DFT results

Calculations on rhombohedral AsSc2Se (R-3m) with r2SCAN yield an ab-plane ρ × λ of 13.93 10⁻¹⁶ Ω m² and a c-axis resistivity–mean free path product of 18.28 10⁻¹⁶ Ω m².
Calculations on Y2MnRe3Al4C2 (Fmmm) (on the lattice of Y2MnFe3Al4C2) with AM05 yield a total magnetic moment per atom of 0.08 Bohr magnetons per atom.
With HSE06, we obtain for Ca3CdF8 (Pm-3m) a ΔE_mix vs. Fm-3m CaF2 and Fm-3m CdF2 of 1.079 meV atom⁻¹.
Calculations on monoclinic AcCuF6 (C2/m) (at 10 GPa) with PBEsol+SOC yield a highest spin moment of any atom of 1.068 Bohr magnetons and a magnitude of the largest atomic orbital magnetic moment of 0.093 Bohr magnetons.
Calculations on rhombohedral ordered Mg0.5Cd0.5Se0.5Te0.5 (R3m) with PET-OMat-S (machine-learned potential) yield an incompressibility of 38 GPa.
With HSE06, we obtain for tetragonal Ag2BGaO4 (I-4) (-0.75% equibiaxial strain in (001)) a unit-cell parameter a of 4.858 angstrom, a unit-cell parameter c of 7.635 angstrom, a crystallographic density D_x of 6.640 g/cm3, an average nearest-neighbor distance of 1.755 angstrom, a shortest Ag–X distance (X in the first shell) of 2.351 angstrom and a d_max from Ag to its first coordination shell of 2.426 angstrom.
With PBEsol, we obtain for cubic Cu8O3Se (F-43m) a birefringence Δn (n_e − n_o) of 0.000.
With TPSS, we obtain for tetragonal CNNb2W2 (I-4m2) (remark: doubtful: it includes the strain energy of another functional's geometry) an E_form of -0.44 eV/atom.
With HSE06, we obtain for trigonal S2Te4Ti3 (P3m1) (at 2 GPa) a calculated band-gap energy of 0.00 eV.
Calculations on rhombohedral IrLiO2 (R-3m) with MACE-MPA-0 (machine-learned potential) yield an E_form of -1.13 eV/atom.
Calculations on tetragonal ordered MgSe0.5Te0.5 (I-42d) (-2.4% equibiaxial strain in (001)) with r2SCAN yield a strain component in the direction normal to (001) of 3.103 %.
Calculations on tetragonal CuRh3 (P4/mmm) (lattice parameters set to IrRh3 values) with r2SCAN yield an electronic density of states near the Fermi level (within about 0.2 eV) of 1.069 states/eV per atom, a mean magnitude of the group velocity on the Fermi surface of 3.730 10⁵ m/s, an intraband plasma frequency ω_p (isotropic average) of 6.443 eV, a basal-plane Drude plasma energy ħω_p of 6.768 eV, a c-axis Drude plasma frequency of 5.738 eV and a product of resistivity and electron mean free path, averaged over directions of 6.138 10⁻¹⁶ Ω m².
With r2SCAN-L, we obtain for tetragonal Au2CuInSb2 (P-4m2) a volume of 23.3 Å^3/atom.
With HSE06, we obtain for rhombohedral ordered Ga0.6Al0.4As0.8Sb0.2 (R3m) a volume of 24.1 Å^3/atom.
With HSE06+D3(BJ), we obtain for monoclinic CdCl6Nb2 (C2/m) an electronic density of states near the Fermi level (within about 0.2 eV) of 0.256 states/eV per atom.
Calculations on monoclinic ordered Zn0.5Cd0.25Hg0.25S0.75Se0.25 (Pm) (under biaxial strain of +2.4% in the (001) plane, other dimensions fixed) with GW (G0W0 from HSE06) yield a calculated band-gap energy of 1.71 eV.
Calculations on tetragonal InNa2PS4 (I-42m) with DD-r2SCANH yield a calculated minimum direct band gap of 3.759 eV.
Calculations on monoclinic ordered Cs0.5K0.5BeBr3 (Cm) (-1.5% equibiaxial strain in (100)) with r2SCAN (remark: without LO-TO splitting) yield a highest optical phonon frequency at Γ of 546 cm^-1.
Calculations on tetragonal AgPdY2 (P4/mmm) with MACE-MPA-0 (machine-learned potential) yield an E_form of -0.62 eV/atom.
With HLE17, we obtain for orthorhombic FHO (P212121) (at 3 GPa) a calculated band-gap energy of 4.64 eV.
Calculations on hexagonal PtSiTi (P-62m) with r2SCAN yield a crystallographic density D_x of 10.13 g/cm3, an average nearest-neighbor distance of 2.492 angstrom, a unit-cell parameter a of 6.381 angstrom, a unit-cell parameter c of 3.779 angstrom and a Pt-site bond length averaged over the 12 nearest neighbours of 2.762 angstrom.
With HSE06, we obtain for monoclinic ordered Mg1.5Zn0.5SiO4 (Cm) (ε_[001] = +2%, uniaxial) a calculated band-gap energy of 5.52 eV.
With PBEsol, we obtain for trigonal InNi2PdSb (P3m1) (at 5 GPa) an electronic density of states near the Fermi level (within about 0.2 eV) of 0.507 states/eV per atom.
With PET-MAD-S 1.6 (machine-learned potential), we obtain for cubic HfInMgPd (F-43m) an E_form of -0.38 eV/atom.
Calculations on monoclinic P3S2TeY6 (C2/m) (strained +1.12% in shear between [100] and [010]) with r2SCAN+SOC yield an electronic density of states near the Fermi level (within about 0.4 eV) of 0.327 states/eV per atom.
Calculations on Mg2CdZnO4 (R3m) (+2% uniaxial strain along [0001]) with PBEsol yield a unit-cell parameter a of 3.050 angstrom, a unit-cell parameter c of 31.12 angstrom, a crystallographic density D_x of 5.771 g/cm3, an average nearest-neighbor distance of 2.155 angstrom, a shortest O–X distance (X in the first shell) of 2.115 angstrom and a d_max from O to its first coordination shell of 2.339 angstrom.
With GFN1-xTB (tight binding), we obtain for β-N4Si3 (P63/m) (ε_[0001] = -2%, uniaxial) a calculated minimum direct band gap of 5.007 eV. As measured, unstrained N4Si3 (Fd-3m) has a band gap of 4.85 eV (powder, soft X-ray emission and absorption).
Calculations on monoclinic AcCs2LaS2Se2 (P2/m) with r2SCAN yield a harmonic mean of the directional hole effective masses of 0.706 m_e, a frequency of the highest optical mode at Γ in the computed cell of 218.1 cm^-1 and a ΔE_mix vs. P2/m Cs2AcLaS4 and P2/m Cs2AcLaSe4 of 12.79 meV atom⁻¹.
With mBJ, we obtain for monoclinic CaPb2SnTe4 (P2/m) (ε_[001] = -1.2%, uniaxial) a calculated minimum direct band gap of 0.832 eV.
With PBEsol, we obtain for trigonal AuGeP (P3m1) an electronic density of states near the Fermi level (within about 0.2 eV) of 0.397 states/eV per atom, a mean magnitude of the group velocity on the Fermi surface of 9.830 10⁵ m/s, a G_VRH of 38.81 GPa, an isotropic Young's modulus in the Voigt–Reuss–Hill (VRH) scheme of 104.3 GPa, an elastic constant C11 of 150.0 GPa and an elastic constant C12 of 71.64 GPa.
Calculations on tetragonal In2Si (I4/mcm) with r2SCAN yield a c-axis resistivity–mean free path product of 7.040 10⁻¹⁶ Ω m².
With HSE06, we obtain for trigonal BaBi2Ca2 (P-3m1) a calculated minimum direct band gap of 1.654 eV and a harmonic mean of the directional hole effective masses of 0.333 m_e.